PBE gives MnSnBi (space group Fmmm) (ε_biax = -0.75% in the (010) plane) a volume of 22.5 A^3/atom. PBEsol gives Fe2PtNi9 (space group P4/mmm) (+4.5% biaxial strain in the (100) plane) a N(E) within ~0.4 eV of EF of 1.128 states/eV per atom, a spin polarisation near the Fermi level of -52.59 %, a max. atomic spin moment ms of 2.850 μ_B, an E_strained − E_unstrained of 30.53 meV atom⁻¹ and a half-trace of the in-plane stress tensor (compression negative) of 8.589 GPa. PBEsol+D3(BJ) gives a two-dimensional crystal of boron antimonide a CBM depth below vacuum of 4.24 eV. SevenNet-0 (machine-learned potential) gives RbMnSb (space group P4/nmm) a volume of 33.6 A^3/atom. When it is measured, the volume is 31.60 Å³/atom (diffraction). r²SCAN gives BaMnSb₂ (space group I4/mmm) (external pressure of 8 GPa) a net magnetic moment μ of 0.00 μ_B/atom. PBE gives Cd2SeTe (space group R3m) a length of lattice vector a of 4.533 angstrom, a lattice parameter c of 22.20 angstrom, a calculated density of 5.440 g/cm³, an average distance from each atom to its closest neighbor of 2.730 angstrom, a distance from tellurium to the closest atom in its first coordination shell of 2.823 angstrom and a longest Te bond length in the first coordination shell of 2.862 angstrom. PBE gives Sn₂BiNbO₆ (space group P4/mmm) a calculated band gap of 0.00 eV. PBEsol gives HCoSe₂ (space group Cmcm) a calculated band gap of 0.00 eV. r²SCAN+rVV10 predicts that Sn₅Cd₃O₈ (space group Cm) has a calculated minimum direct band gap of 0.742 eV. PBE predicts that TaW₃N₄ (space group Amm2) (ε_biax = +2% in the (001) plane) has a N(E) within ~0.2 eV of EF of 0.501 states/eV per atom, an E_strained − E_unstrained of 18.56 meV atom⁻¹ and a half-trace of the in-plane stress tensor (compression negative) of 13.87 GPa. PBE+D3(BJ) gives Al2SeS (space group R3m) a volume of 23.0 A^3/atom. WC gives Ba₃HfTi₂O₉ (space group P4/mmm) (external pressure of 15 GPa) (remark: doubtful) a hole eff. mass (directional harmonic avg.) of 1.105 m_e. PBEsol predicts that ordered ZnS₀.₅Se₀.₅ (space group P3m1) has an effective mass of electrons of 0.13 m_e. PBE+rVV10L predicts that matlockite-type BaFCl (space group P4/nmm) has a calculated minimum direct band gap of 5.360 eV. PET-OMAD-S (machine-learned potential) predicts that Cs₄TiSe₄ (space group P-43m) has a volume of 39.2 A^3/atom. PBE+D3(BJ) predicts that In3GaSe4 (space group P3m1) (-2% biaxial strain in the (10-10) plane) (remark: doubtful: the gap is so narrow that the bands may be inverted) has a hole eff. mass (directional harmonic avg.) of 0.076 m_e. PBE gives lanthanum niobate (space group P-4m2) a calculated minimum direct band gap of 2.093 eV. When LaNbO4 (C2/c) is measured, the optical gap is 4.35 eV (from a fit that allows for excitons, at an unstated temperature, by diffuse reflectance, on a powder). RPBE gives Pt₆PbSb (space group P4/mmm) (uniaxially strained by +1.5% along [110]) a N(E) within ~0.2 eV of EF of 0.555 states/eV per atom, an E_strained − E_unstrained of 0.954 meV atom⁻¹ and a uniaxial stress σ (positive in tension) of 0.822 GPa. r²SCAN gives Ta₃WS₈ (space group Cmmm) a volume of 19.8 A^3/atom. PBE0 predicts that Pb₂TiHfO₆ (space group Amm2) has a calculated band gap of 4.10 eV. PBE+U predicts that europium monoxide (space group Fm-3m) (+1% [111] uniaxial strain, lateral dimensions fixed) has a max. atomic spin moment ms of 6.849 μ_B. When unstrained EuO (rock salt, Fm-3m) is measured, the ordered moment is 6.9 μB (for Eu). PBEsol predicts that Ga₂AlP₃ (space group Cc) has a configurational energy (Imm2 ordering taken as zero) of -0.033 meV atom⁻¹. PBE predicts that FeBS₃ (space group R-3c) has a heat of formation of -0.27 eV/atom. GFN1-xTB (tight binding) predicts that ordered Sn₀.₁Si₀.₄Ge₀.₅ (space group I-4m2) (remark: without LO-TO splitting) has a highest-frequency Γ mode without LO–TO splitting of 345 cm⁻¹. PBEsol gives MgO (space group Fm-3m) (+3% biaxial strain in the (111) plane) a length of lattice vector a of 4.279 angstrom, a calculated density of 3.419 g/cm³, an average distance from each atom to its closest neighbor of 2.140 angstrom, a distance from oxygen to the closest atom in its first coordination shell of 2.140 angstrom, a longest O bond length in the first coordination shell of 2.140 angstrom and an εzz (z normal to the (111) plane) of -1.085 %. In experiments on unstrained MgO (NaCl type, Fm-3m), a = 4.21 Å (273 K, regression of lattice parameter data, value at 0 C). In experiments on unstrained MgO (periclase, Fm-3m), the density is 3.6 g/cm³ (specific gravity). HSEsol predicts that Sc4In4AlGaN10 (space group Pm) has a calculated band gap of 2.92 eV. PBE0 gives TiZrO4 (space group I-4m2) (on the lattice of HfZrO4) a calculated minimum direct band gap of 4.422 eV. When unstrained TiZrO4 (alloy, Pbcn) is measured, the band gap is 3.65 eV (diffuse reflectance at room temperature). vdW-DF gives Sr₂ZrSnO₆ (space group Amm2) (remark: doubtful) a hole eff. mass (directional harmonic avg.) of 1.465 m_e. MACE-MPA-0 (machine-learned potential) predicts that ordered GeS₁.₇₅Se₀.₂₅ (space group R3m) (remark: without LO-TO splitting) has a highest-frequency Γ mode without LO–TO splitting of 330 cm⁻¹. PBEsol predicts that B1 zinc oxide has a compression modulus of 189 GPa. In the lab, ZnO (Fm-3m) shows a bulk modulus of 194 GPa (powder, 300 K, high-pressure X-ray diffraction). CHGNet 0.3.0 (machine-learned potential) gives a two-dimensional crystal of Bi₃SbTe₆ (ε = +2.4% along the shortest lattice translation, zero transverse strain) an E_strained − E_unstrained of 0.716 meV atom⁻¹ and a σ2D (uniaxial, tensile positive) of 0.250 N/m. PBEsol gives orthorhombic zinc silicon nitride (uniaxially strained by -2% along [001]) a longest Zn bond length in the first coordination shell of 2.041 angstrom and an avg. transverse strain εT of 0.446 %.